DFT results

formula, space group, theory, volume [Å³ per atom], observed
CuPrSb₂, P4/nmm, r2SCAN+rVV10, 24, -
K2CrReO6, R3, r2SCAN+U, 14, -
NpPdSb, P6₃mc, DFT (PBE), 23, -
H₃LiNi₂, P3₁12, r2SCAN meta-GGA, 6, -
lithium metagallate, Pna2₁, DFT (PBE), 11, volume = 10.75 Å³/atom (diffraction)
F₆HfZn, P-31c, DFT (PBE), 15, -
AlNTi₃, Pm-3m, r2SCAN meta-GGA, 14, -
Be₂F₆Mn, I-42m, DFT (PBE), 23, -
CdMn₂O₃, Imm2, r2SCAN+U, 14, -
B₂C₂Mg, P-3m1, HSE06 hybrid DFT, 7, -
Al₄HfNi, Cmcm, DFT (PBE), 16, -
Cr₂S₃V, P6₃/mcm, r2SCAN+rVV10, 16, -
strontium silicofluoride, R-3m, HSE06 hybrid DFT, 12, -
F₆KNaNi₂, Pmn2₁, r2SCAN meta-GGA, 12, -
K2PtAs2, Cmcm, HSEsol, 27, -
Fe₄Na₃O₇, P1, r2SCAN+U, 13, -